DFT results

DFT (r2SCAN) predicts that Y6Ni2Pt in P-62m has a G of 12 GPa and a Young's modulus E of 34 GPa. the study of doping limits (r2SCAN, against HSE06's band edges) predicts that Cd4BeTe5 in I-4, No. 82 has an n-type pinning energy below the CBM of 0.088 eV and an E_pin(p-type) − E_VBM of -0.35 eV. DFT (r2SCAN) gives BaHg12Cd11O24 in C2/m, No. 12 an atomic volume of 16.6 Å³/atom. DFT (r2SCAN) gives kagome FeSn in P6/mmm an E_form of the lowest-energy stoichiometric antisite pair of 2.03 eV. r2SCAN+rVV10 predicts that the (101) surface of CuGaTeS in I212121 (remark: from the mean of two faces 0.4 eV apart) has an ionization energy (IE) calculated with a semilocal XC functional of 5.06 eV and a semilocal electron affinity χ = E_vac − EC of 4.37 eV. In the lab, LaCuOS (P4/nmm) shows a volume of 17.00 Å³/atom (diffraction). DFT (r2SCAN) gives LaCuOS in P4/nmm an atomic volume of 16.9 Å³/atom. a learned potential, on slabs that it relaxed and DFT didn't gives Bi2O2Te (bismuth oxytelluride) in I4/mmm, No. 139 an area-weighted surface energy of the Wulff shape (MLIP-relaxed slabs, no DFT relaxation) of 0.58 J/m2, a fractional contribution of the dominant facet family to the Wulff surface area, using MLFF-relaxed rather than DFT-relaxed slabs of 30 %, a flatness of the Wulff construction from slabs optimized with a machine-learned interatomic potential and not with DFT of 1.103, an elongation of the Wulff construction from slabs optimized with a machine learning interatomic potential but not with DFT of 1 and a Wulff shape sphericity (MLIP-relaxed slabs, no DFT relaxation) of 0.97. r2SCAN+rVV10 gives W3Ru5B2 in P4/mbm, No. 127 an atomic volume of 12.7 Å³/atom. DFT (r2SCAN) predicts that ThNb2O7 in C2/m has a formation energy of -3.29 eV/atom. a search for surface states (r2SCAN+rVV10) predicts that Sr2P2Se6 in P21/c (remark: may differ on a face or cut of like energy) has a calculated extent of unoccupied surface states into the band gap of 0.05 eV, a calculated intrusion of filled surface bands into the bulk gap of 0.09 eV and a calculated total in-gap energy width of surface states of 0.14 eV. hybrid DFT (HSE06) gives MgAl2Po4 in P-3m1 a calculated Eg^dir of 0.19 eV. r2SCANh gives BiCu8In7Se8S8 in C2, No. 5 a net magnetization of 0.00 μB per atom. DFT (r2SCAN) gives the Zr7N8 (-212) surface in P-1, No. 2 (remark: on (−212), O next to Zr, H to N and Zr) a H2O dissociation barrier relative to the adsorbed molecule at the r2SCAN level of 0.07 eV and a r2SCAN transition-state energy for H2O dissociation of -0.833 eV. r2SCAN+rVV10 predicts that Bi16FeGe16Te47 in P1, No. 1 has a G of 12 GPa and a Young's modulus E of 32 GPa. r2SCAN+rVV10 predicts that RbLaS4 in P4/nbm, No. 125 has a density of 3.75 g cm⁻³, an energy relative to competing phases of 23 meV per atom and an E_coh per atom of 4.38 eV/atom. DFT (r2SCAN) predicts that Ca4Zn3Al in Pmm2 has a net magnetization of 0.00 μB per atom.